DFT results

compound & space group & case & theory & computed minimum vertical band gap [eV] & expt. \\
\hline
Y3Sc2In3N8 & Cm & +3% biaxial strain in the (010) plane & WC & 0.880 & - \\
orthorhombic Na$_2$GeO$_3$ & Cmc2$_1$ & -3% biaxial strain in the (001) plane & DFT (PBEsol) & 3.391 & - \\
monoclinic TiSi$_2$O$_6$ & C2 & at 10 GPa & hybrid DFT (HSE06) & 6.276 & - \\
zinc-blende CdS & F-43m & - & BLYP & 0.852 & band gap 2.42 eV (sphalerite, 298 K) \\
Ca4HfO6 & R-3c & - & PBE0@PBE & 6.402 & - \\
monoclinic LiO$_3$Cl & P2$_1$/m & - & HSE06@PBE & 6.801 & - \\
defect chalcopyrite CdGa$_2$Se$_4$ & I$\bar{4}$ & - & revTPSS & 1.497 & smallest direct gap 2.43 eV (direct, optical absorption) \\
orthorhombic ordered Ge$_{0.5}$Si$_{0.5}$O$_2$ & Cmmm & +2% uniaxial strain along [100] & LDA (VWN) & 2.544 & - \\
tetragonal Mg$_4$NPCl$_2$ & I$\bar{4}$m2 & - & AM05 & 1.660 & - \\
tetragonal ordered Hf$_{0.5}$Zr$_{0.5}$O$_2$ & P$\bar{4}$m2 & - & PW91 & 4.386 & - \\
trigonal Ge$_5$Si$_7$ & P3m1 & - & DFT (r2SCAN) & 0.762 & - \\
monoclinic Sc$_2$InAlN$_4$ & P2/m & +1.5% uniaxial strain along [001] & DFT (PBE) & 1.465 & - \\
Na2H2OSe & Pm & - & DFT (PBE) & 2.780 & - \\
Ga4SbAs3 & P-43m & - & hybrid DFT (HSE06) & 0.684 & GaAs0.75Sb0.25 (alloy, F-43m): band gap 1.08 eV (film, 300 K, photoemission) \\
orthorhombic CuBiSCl$_2$ & Cmcm & -3% uniaxial strain along [010] & DFT (r2SCAN) & 0.685 & unstrained CuBiSCl2 (orthorhombic Cmcm): band gap 1.25 eV (powder, UV-vis-NIR diffuse reflectance) \\
rhombohedral WSSe & R3m & - & DFT (PBE) & 1.852 & WSSe (alloy, P63/mmc): optical gap 1.77 eV (1 layer, micro-photoluminescence peak) \\